Calculated properties

r2SCAN+D3(BJ) gives ZrSeTe [C2/m, #12] ([010] axis strained uniaxially by +0.8%) a maximum first-shell Zr–neighbour separation r_max of 2.922 angstrom and an average lateral strain of -0.156 %.
r2SCANh gives NaAcPb2S4 [Cmme] a calculated energy band gap of 2.06 eV.
PBEsol predicts that IrAl2 [Fm-3m] has an average volume per atom of 16.7 A^3/atom.
mBEEF gives ordered Cd0.5Zn0.5Se0.75Te0.25 [C2, #5] (under biaxial strain of -1% in the (001) plane) (remark: doubtful: the result may have an error that comes from the set-up or the analysis) a hole effective mass m_h* harmonically averaged over directions of 0.285 m₀.
r2SCAN gives Ni6CuAgGa4 [I4/mmm] a mean density of states in a window of roughly ±0.4 eV centred on E_F of 0.478 states/eV per atom.
r2SCAN gives RbIrS2 [P-3m1, #164] a single-crystal elastic constant C13 of 38.83 GPa, a single-crystal elastic constant C33 of 121.9 GPa, a single-crystal elastic constant C44 of 33.11 GPa, a Voigt-Reuss-Hill Poisson ratio ν_VRH of 0.268, a polycrystalline P-wave velocity of 4.507 km/s and a transverse wave speed c_T in a polycrystalline solid of 2.538 km/s.
vdW-DF-C09 predicts that IrSn2 [Fm-3m, #225] has an average volume per atom of 21.8 A^3/atom. Experiment gives it a volume of 21.22 Å³/atom (diffraction).
MS-PBEl predicts that Ni3Ge [P63/mmc, #194] (remark: doubtful: it includes the strain energy of another functional's geometry) has a ΔE_f of -0.28 eV/atom. Measurements on Ni3Ge (Pm-3m) find a formation enthalpy of -117 kJ/mol.
PBEsol+DMFT gives HNiTe2 [Pmn21, #31] a largest persistent d-electron local moment in the paramagnet of 0.054 μB, a maximum equal-time d-shell moment of 0.910 μB and a mass enhancement m*/m of 1.091.
PBEsol predicts that MgMoN2 [P63/mmc] (+1.5% shear strain between [11-20] and [0001]) has an E_onset (α = 10 μm⁻¹) of 2.135 eV, a reflectivity R(λ = 589 nm) of 39.81 %, a refractive index at 589 nm of 4.379, an extinction coefficient k at 589 nm of 0.409, a refractive index at 193 nm of 2.487 and an extinction coefficient k at 193 nm of 2.063.
PBEsol predicts that Sc4Ag2CuAl [R-3m, #166] has a single-crystal elastic constant C33 of 169.1 GPa, a single-crystal elastic constant C44 of 32.67 GPa, a Voigt-Reuss-Hill Poisson ratio ν_VRH of 0.327, a polycrystalline P-wave velocity of 5.054 km/s, a transverse wave speed c_T in a polycrystalline solid of 2.560 km/s and a θ_D from the mean sound velocity of 322.2 K.
SevenNet-l3i5 (machine-learned potential) gives Ca2MgAsN [P4/mmm, #123] a Hill shear modulus of 42.21 GPa, a polycrystalline Young's modulus (Hill) of 102.2 GPa, a single-crystal elastic constant C11 of 115.3 GPa, a single-crystal elastic constant C12 of 16.38 GPa, a single-crystal elastic constant C13 of 33.02 GPa and a single-crystal elastic constant C33 of 138.6 GPa.
r2SCAN gives In2CrO6 [I-42m] (on the lattice of In2MoO6) a Hill shear modulus of 40.42 GPa, a polycrystalline Young's modulus (Hill) of 109.0 GPa, a single-crystal elastic constant C11 of 170.0 GPa, a single-crystal elastic constant C12 of 110.9 GPa and a single-crystal elastic constant C13 of 77.01 GPa.
r2SCAN gives Sc3Ag2 [I4/mmm, #139] a single-crystal elastic constant C33 of 76.72 GPa, a single-crystal elastic constant C44 of 46.86 GPa, a Voigt-Reuss-Hill Poisson ratio ν_VRH of 0.388, a polycrystalline P-wave velocity of 4.183 km/s, a transverse wave speed c_T in a polycrystalline solid of 1.791 km/s and a θ_D from the mean sound velocity of 218.0 K.
r2SCAN predicts that layered perovskite Ca2Nb2O7 [P21, #4] has an average volume per atom of 12.7 A^3/atom. Measurements on it find a volume of 12.75 Å³/atom (diffraction).
LAK gives TiRuAl5 [P4/mmm, #123] (under biaxial strain of -1% in the (001) plane) a mean density of states in a window of roughly ±0.2 eV centred on E_F of 0.356 states/eV per atom.